Simulation summary

Task: estimate the SevenNet-0 (machine-learned potential) result for Ag2Au9Cu (space group No. 12) (biaxially strained by -0.75% in the (100) plane).
Answer: volume per atom 17.6 Å³ per atom

Q: What does r²SCAN give for Cs3FO4Te (space group No. 140)?
A: The volume per atom is 23.8 Å³ per atom.

Q: What does SevenNet-0 (machine-learned potential) give for NbS5Se3Sn3 (space group No. 8)?
A: The volume per atom is 25.2 Å³ per atom.

Task: estimate the SevenNet-0 (machine-learned potential) result for CdO5PtSr2 (space group No. 71).
Answer: volume per atom 15.2 Å³ per atom

Q: What does MACE-MPA-0 (machine-learned potential) give for CuInSe2 (space group No. 166) (biaxially strained by +3% in the (0001) plane)?
A: The volume per atom is 21.5 Å³ per atom.
In experiments on unstrained CuInSe2 (I-42d), the volume is 24.24 Å³/atom (diffraction).

Q: What does LDA give for AgCu4NiAl2 (space group Pm)?
A: The volume per atom is 12.2 Å³ per atom.

Q: What does PBEsol give for Pd2Sn3Pb (space group Pn-3m)?
A: The volume per atom is 23.1 Å³ per atom.

Q: What does PET-OMAD-S (machine-learned potential) give for CoPt2Si3Ti3 (space group No. 156) (biaxially strained by +1% in the (0001) plane)?
A: The volume per atom is 16.2 Å³ per atom.

Task: estimate the rev-vdW-DF2 result for HI2Lu (space group No. 194) (+0.8% axial strain in the [11-20] direction).
Answer: volume per atom 25.3 Å³ per atom

Task: estimate the LDA result for BaCaTe2 (space group P4/mmm).
Answer: volume per atom 36.0 Å³ per atom

Q: What does r²SCAN give for CrHf2Si6 (space group No. 21)?
A: The volume per atom is 14.6 Å³ per atom.

Task: estimate the rMS-RPBEl result for GaPtV (space group No. 194) (remark: not the ground state; doubtful).
Answer: volume per atom 14.3 Å³ per atom

Q: What does BEEF-vdW give for Zr3NiGe2Si2 (space group Pmm2) (at 5 GPa)?
A: The volume per atom is 16.7 Å³ per atom.

Q: What does PET-OMAD-S (machine-learned potential) give for GeSiTa (space group No. 151)?
A: The volume per atom is 15.1 Å³ per atom.

Task: estimate the r²SCAN result for NaLiBa2Nb4O12 (space group I4/mmm).
Answer: volume per atom 13.0 Å³ per atom

Q: What does r²SCAN give for AlAuB4 (space group No. 191) (at a pressure of 6 GPa)?
A: The volume per atom is 9.2 Å³ per atom.

Q: What does OFR2 give for ordered Ta0.5Nb0.5CoSi2 (space group No. 115)?
A: The volume per atom is 13.1 Å³ per atom.

Task: estimate the PBEsol result for TaRhNi4 (space group F-43m) (-1% biaxial strain in the (111) plane).
Answer: volume per atom 11.7 Å³ per atom

Task: estimate the r²SCAN+D4 result for Bi2Se4Sr3Te2 (space group No. 166).
Answer: volume per atom 32.0 Å³ per atom

Task: estimate the LDA result for CrS (space group No. 194) (remark: not the ground state; doubtful: it relaxed to a cell whose proportions differ from the given one's by over 8%).
Answer: volume per atom 11.9 Å³ per atom
Experiment gives CrS (P63/mmc) a volume of 14.81 Å³/atom (diffraction).

Task: estimate the PBEsol result for Rb2SiSb2 (space group Ibam) (-0.5% biaxial strain in the (010) plane).
Answer: volume per atom 37.8 Å³ per atom

Task: estimate the HSEsol result for ordered Ba0.5Sr0.5PtGe3 (space group No. 38).
Answer: volume per atom 20.4 Å³ per atom

Task: estimate the r²SCAN result for CoFO (space group No. 92) (remark: not the ground state).
Answer: volume per atom 9.7 Å³ per atom

Q: What does PBEsol give for rock-salt CoO (biaxially strained by -0.8% in the (110) plane) (remark: not the ground state)?
A: The volume per atom is 9.0 Å³ per atom.
Experiment gives unstrained CoO (Fm-3m) a volume of 9.68 Å³/atom (diffraction).

Q: What does PBEsol give for O2Sb2Se (space group No. 71)?
A: The volume per atom is 20.5 Å³ per atom.

Task: estimate the vdW-DF3-opt2 result for AlCu4 (space group No. 198) (biaxially strained by +3% in the (001) plane).
Answer: volume per atom 12.5 Å³ per atom

Q: What does PBEsol give for Sn5Ge2Si3 (space group R3m)?
A: The volume per atom is 27.6 Å³ per atom.

Task: estimate the PBEsol result for BaSrHf2O6 (space group I-42m).
Answer: volume per atom 14.0 Å³ per atom

Task: estimate the BEEF-vdW result for AgCu6 (space group R-3m).
Answer: volume per atom 13.3 Å³ per atom

Task: estimate the HISS result for CoNi4Ag3 (space group Cmmm) (remark: doubtful).
Answer: volume per atom 14.6 Å³ per atom

Q: What does PET-OMAD-S+D3(BJ) (machine-learned potential) give for C3H6N8 (space group P-1) (at 1 GPa)?
A: The volume per atom is 7.8 Å³ per atom.
Measurements on C3H6N8 (P-1) at ambient pressure find a volume of 8.57 Å³/atom (150 K, diffraction).

Q: What does rev-vdW-DF2 give for S2Se2WZr (space group No. 156)?
A: The volume per atom is 21.4 Å³ per atom.